## PdMn (space group P4/mmm), at 6 GPa
OFR2 results
remark: not the ground state
cell volume per atom: 14 Å^3/atom
experimental value: PdMn (P4/mmm) at ambient pressure: volume 14.84 Å³/atom (diffraction)

## Sn3Ge2Si7 (space group P3m1), -1% biaxial strain in the (11-20) plane
GFN1-xTB (tight binding) results
cell volume per atom: 24 Å^3/atom

## Hf3ZrO8 (space group I-42m), +2% biaxial strain in the (001) plane
DFT-PBEsol results
cell volume per atom: 11 Å^3/atom

## AgTiHf (space group I4mm)
MS-PBEl results
cell volume per atom: 19 Å^3/atom

## Y3C2 (space group R-3m)
PET-OMAD-S (machine-learned potential) results
cell volume per atom: 21 Å^3/atom

## BiMnKCl6 (space group P312)
DFT-PBEsol results
cell volume per atom: 30 Å^3/atom

## SnAu5 (space group R32)
MS-PBEl results
cell volume per atom: 18 Å^3/atom
experimental value: volume 17.88 Å³/atom (diffraction)

## AgCaAsS4 (space group I-4), I-4 configuration, 100% heteroatomic pairs
DFT-PBEsol results
cell volume per atom: 27 Å^3/atom

## GaAlZnLaGe (space group P4mm)
PET-OMAD-S (machine-learned potential) results
cell volume per atom: 19 Å^3/atom

## Zn2Au2Ba3P4 (space group P-3m1), (0001) plane strained biaxially by -1%
optPBE-vdW results
cell volume per atom: 25 Å^3/atom

## AlGa2In4As7 (space group C2), (001) plane strained biaxially by -0.8%
DFT-HSE06 results
cell volume per atom: 26 Å^3/atom

## CoPtNi3Al5 (space group I4mm)
DFT-PBEsol results
cell volume per atom: 12 Å^3/atom